First-principles data

the study of adsorption in the RPA (on RPBE's orbitals and structures) predicts that the (110) surface of B2 RhGa (Pm-3m) has an energy of CO on one atom less that at its best other site, in the RPA of -0.47 eV.
PBEsol against the same mixture relaxed again predicts that Cr4Al13Si4 (F-43m) (compare: mixture) has an energy in PBEsol above the mixture of its competing phases of -97 meV per atom.
r2SCAN gives an IrLa₂Ni₃(21-31) slab (R-3m) (no spin) a surface energy of 1.27 J/m2.
the study of a defect (r2SCAN, against HSE06's band edges, with one trapped carrier's self-interaction removed) predicts that interstitial Al in ZrTiO4 (P21212) has a defect's formation energy in mid-gap, under the growth that favours it of -4.09 eV and an interstitial's formation energy in mid-gap, from its element of -6.36 eV.
r2SCAN gives Ag₇Cr₈Hf₈S₃₂Sn (Fmm2) a computed band gap of 0.00 eV.
r2SCAN gives V5Ga2B2C (R-3m) an energy of formation of -0.49 eV/atom.
the study of adsorption in HSE06 (starting from r2SCAN's structures) predicts that the (11-23) surface of Ti3ON (R3c) (remark: on one of two sides that nearly tie) has an adsorption energy of H by HSE06 of -1.12 eV.
r2SCANh predicts that Ag₁₆Al₈Ga₇InS₃₂ (I-4) has a volume of 21.5 Å³/atom.
r2SCAN gives CaIr4Zn8 (I4/mmm) an energy of formation of -0.36 eV/atom.
r2SCAN predicts that SiSn₃V₁₂ (Pmmm) has a volume of 14.7 Å³/atom.
r2SCAN predicts that In4Sb2S9 (P21/m) has an electronic permittivity by r2SCAN of 7.67.
r2SCAN+rVV10 predicts that Mn₂Se₆Zr (P-3m1) has a shear modulus of 23 GPa and a Young's modulus of 56 GPa.
r2SCAN predicts that O₆Sn₃W (C2/c) has a shear modulus of 15 GPa and a Young's modulus of 35 GPa.
r2SCAN predicts that the (110) surface of HfZrTc2 (Fm-3m) (remark: on (110), O next to Hf, H to Hf and Tc) has a barrier to splitting adsorbed H2O in r2SCAN of 0.18 eV and a transition-state energy for splitting H2O in r2SCAN of -0.514 eV.
r2SCAN+rVV10 gives BiS₂Sc₄ (Cmcm) a volume of 20.6 Å³/atom.
As measured, CsNdO2 (P63/mmc) has a volume of 20.03 Å³/atom (diffraction). r2SCAN gives CsNdO2 (P63/mmc) a volume of 20.3 Å³/atom.
r2SCAN predicts that Nb6PtCu (Pm-3) has a density of 9.98 g/cm³, an energy above competing phases of 41 meV/atom, a cohesive energy of 6.21 eV/atom and a states at Fermi level of 1.19 per eV per atom.
G0W0 from r2SCAN gives K2BaTa2O7 (I4/mmm) a computed band gap by G0W0 of 4.07 eV.
r2SCAN+rVV10 gives NiO₆SrTe (P312) a bulk modulus of 116 GPa.
r2SCAN predicts that the (011) surface of NaLiAg2Ge2 (Imm2) has an adsorption energy of whole H2 in r2SCAN of -0.07 eV.
optB86b-vdW gives SbSe₂ (C2/m) a net moment of 0.00 μB/atom.
r2SCAN+rVV10 predicts that a BP₂Rb₃(11-2) slab (C2/c) has a surface energy of 0.35 J/m2.
When Ag (Fm-3m) is measured, the volume is 17.05 Å³/atom (293 K, diffraction). r2SCAN predicts that Ag (Fm-3m) has a volume of 17.3 Å³/atom.
r2SCAN+rVV10 gives Ge₄S₉ (Pca2₁) a shear modulus of 10 GPa and a Young's modulus of 25 GPa.